Task: estimate the HSE06 result for RuPdGa2 (Fm-3m).
Answer: volume 13.8 Å³ per atom

Q: What does r2SCAN+SOC give for Fr2CaZnI6 (P-3m1) (remark: doubtful)?
A: The mean electron effective mass is 0.55 electron masses.

Task: estimate the HSE06 result for LaYNb2O8 (I-4).
Answer: calculated smallest direct gap 5.712 eV

Q: What does rVV10 give for HfSSe (P3m1)?
A: The density of states within about 0.4 eV of the Fermi level is 0.265 states/eV per atom.

Q: What does PBEsol give for AsCa4OSb (I4mm) (remark: without LO-TO splitting)?
A: The highest zone-center phonon frequency is 380 cm⁻¹.

Task: estimate the HSE06 result for Cu2GeSnTe4 (I-42m) (remark: doubtful).
Answer: calculated band gap 0.29 eV

Q: What does AM05+SOC give for CaO6Pb2Ru (R-3)?
A: The density of states within about 0.2 eV of the Fermi level is 0.428 states/eV per atom, the largest spin moment on one atom is 0.883 μB and the largest orbital moment on one atom, in size is 0.045 μB.

Q: What does r2SCAN+D3(BJ) give for Ir3P3I5Cl (P31m)?
A: The calculated band gap is 0.29 eV.

Q: What does PBEsol give for GePdTa (P-62m)?
A: The volume is 15.5 Å³ per atom.

Task: estimate the TM result for ordered Hf0.75Zr0.25C (P-6m2).
Answer: formation energy -0.88 eV per atom

Q: What does LDA give for KAgCl2 (R-3m)?
A: The calculated smallest direct gap is 3.856 eV.

Q: What does r2SCAN give for Al3GaRh4Y2 (Amm2)?
A: The calculated band gap is 0.00 eV.

Q: What does SevenNet-l3i5+D3(BJ) (machine-learned potential) give for O6OsSr2 (P-3)?
A: The elastic constant C44 is 22.72 GPa, the Poisson's ratio (Hill average) is 0.337, the longitudinal speed of sound in a polycrystal is 4.480 km/s, the transverse speed of sound in a polycrystal is 2.221 km/s and the elastic Debye temperature is 315.7 K.

Q: What does r2SCAN give for AlCo3Ti2 (P4/mmm)?
A: The density of states within about 0.2 eV of the Fermi level is 0.372 states/eV per atom, the spin polarisation near the Fermi level is 79.17 %, the shear modulus (Hill average) is 97.22 GPa, the Young's modulus (Hill average) is 244.9 GPa, the elastic constant C11 is 274.7 GPa and the elastic constant C12 is 116.6 GPa.

Q: What does r2SCAN+D3(BJ)-ATM give for h-Al2Ti (ε_biax = -1% in the (100) plane)?
A: The volume is 15.3 Å³ per atom.
Experimentally, unstrained Al2Ti (Cmmm) has a volume of 16.09 Å³/atom (diffraction).

Task: estimate the PBEsol result for CaCo2O6 (P-31m) (remark: without LO-TO splitting).
Answer: highest zone-center phonon frequency 672 cm⁻¹

Task: estimate the r2SCAN result for BaGa2GeMn (P4/mmm) (biaxially strained by +2.4% in the (100) plane, cell otherwise fixed).
Answer: mean distance to the nearest neighbour 2.578 Å, shortest distance from Ba to its first shell of neighbours 3.354 Å and longest distance from Ba to its first shell of neighbours 3.394 Å

Task: estimate the rev-vdW-DF2+SOC result for CrGe (P213) (+0.5% biaxial strain in the (001) plane).
Answer: net magnetic moment 0.48 μB per atom

Q: What does r2SCAN give for Sn6Si3Ge (R3m) (+0.5% uniaxial strain along [11-20])?
A: The lattice constant a is 4.345 Å, the lattice constant c is 53.26 Å, the density is 4.955 g/cm³, the mean distance to the nearest neighbour is 2.591 Å, the shortest distance from Sn to its first shell of neighbours is 2.594 Å and the longest distance from Sn to its first shell of neighbours is 2.846 Å.

Task: estimate the PBEsol result for Pt2CuAl (Cmmm).
Answer: formation energy -0.67 eV per atom

Task: estimate the MACE-MPA-0 (machine-learned potential) result for cubic Nb3Sn (remark: without LO-TO splitting).
Answer: highest zone-center phonon frequency 148 cm⁻¹

Task: estimate the PBEsol result for Al2GaN4Sc (P3m1) (+0.5% [0001] uniaxial strain).
Answer: lowest optical phonon at the zone centre (negative if imaginary) 111.0 cm⁻¹, mean lattice thermal conductivity at 300 K 68.69 W/(m K), lattice thermal conductivity across the c axis at 300 K 87.51 W/(m K), lattice thermal conductivity along the c axis at 300 K 31.07 W/(m K) and mean lattice thermal conductivity at 300 K with a single isotope of each element 70.19 W/(m K)

Q: What does HSEsol give for Co2GaGe (Fm-3m)?
A: The bulk modulus is 177 GPa.

Q: What does HSE06 give for CdPb2S3 (Immm)?
A: The calculated smallest direct gap is 1.788 eV.